HfCr2N [No. 65] was studied in PET-OMat-S (machine-learned potential), where its volume per atom equals 12.4 A^3/atom.

Sr8InN4 [No. 166] was studied in PBEsol, where its volume per atom equals 30.3 A^3/atom.

Within PET-OMat-S+D3(BJ) (machine-learned potential), LiCuAg2Cl4 [No. 42] is found to have a volume per atom of 22.3 A^3/atom.

Within r2SCAN, PbSn2HgTe4 [Cmmm] is found to have a volume per atom of 31.8 A^3/atom.

HgIn2S4 [No. 82] was studied in r2SCAN, where its volume per atom equals 26.2 A^3/atom. Measurements on HgIn2S4 (Fd-3m) find a volume of 22.57 Å³/atom (diffraction).

Within r2SCAN, Ag3Cu [No. 59] is found to have a volume per atom of 15.9 A^3/atom.

Within PBEsol, RhCo3 [No. 187] is found to have a volume per atom of 11.4 A^3/atom.

HgBe7S6Se2 [No. 156] was studied in r²SCAN-L, where its volume per atom equals 16.3 A^3/atom.